Calculated properties

r²SCAN+rVV10 gives CdSe [Pa-3] a cell volume per atom of 25.7 Å3/atom. Experiment gives CdSe (P63mc) a volume of 28.05 Å³/atom (diffraction).

learned potential, on a structure that it relaxed and DFT didn't predicts that the rhombohedral nickel(II) sulfide (10-10) surface (slab: large) has a ΔE_H* (MLFF energy and relaxation, not DFT-relaxed) of -0.55 eV, a ΔE_S* (MLFF energy and relaxation, not DFT-relaxed) of 0.23 eV and a ΔE_H* − ΔE_S* (ML potential, geometry relaxed by the same potential and not by DFT) of -0.77 eV.

r²SCAN+U gives BiNiO3 [R3] a cell volume per atom of 12.3 Å3/atom.

r²SCAN+rVV10 predicts that GeSO6Se [P213] has a net magnetic moment μ of 0.00 μB/atom.

DFT-r2SCAN gives C40 niobium disilicide a volumetric mass density of 5.67 g/cm^3, a cohesive energy of 5.79 eV per atom and a D(EF) of 0.34 per eV per atom. Experiment gives it a density of 5.66 g/cm³ (C40).

DFT-r2SCAN gives YBiAl2O6 [P21/m] a net magnetic moment μ of 0.00 μB/atom.

r²SCAN+rVV10 gives the PdHgF6 (01-15) surface [R-3] (remark: a learned potential puts a cut that couldn't be used 0.15 J/m² lower) a depth of the valence band maximum below the vacuum level in semilocal DFT of 9.04 eV and an electron affinity Eea calculated with a semilocal XC functional of 6.93 eV.

r²SCAN+rVV10 gives Cd4AlCrOB4F27 [P1] a net magnetic moment μ of 0.00 μB/atom.

r²SCAN+rVV10 predicts that KNaMgSnSe4 [P2/c] has a cell volume per atom of 24.6 Å3/atom.

DFT-r2SCAN gives RuCo2SmB2 [Cmmm] a cell volume per atom of 11.8 Å3/atom.

DFT-r2SCAN gives Nb6ScMgLiO11 [P3m1] a cell volume per atom of 12.0 Å3/atom.

DFT-r2SCAN predicts that MoRhYO6 [P21/c] has a bulk modulus B of 178 GPa.

HSE06, as a correction to r²SCAN+rVV10 predicts that the (01-12) facet of magnesium hexafluorostannate (MgSnF6) [R-3] (against: Si) has a HSE06-calculated ionization energy (IE) of 12.57 eV and an E_vac − EC (HSE06) of 4.75 eV.

DFT-HSE06 gives dihafnium sulfide (Hf2S) [P63/mmc] a computed energy band gap of 0.00 eV.

DFT-r2SCAN gives cotunnite strontium fluoride a bulk modulus B of 74 GPa. In the lab, it shows a bulk modulus of 74 GPa (powder, diamond-anvil X-ray diffraction).

DFT-r2SCAN predicts that LiBeSnPN4 [Pc] has a shear modulus of 102 GPa and a Young's modulus of elasticity of 253 GPa.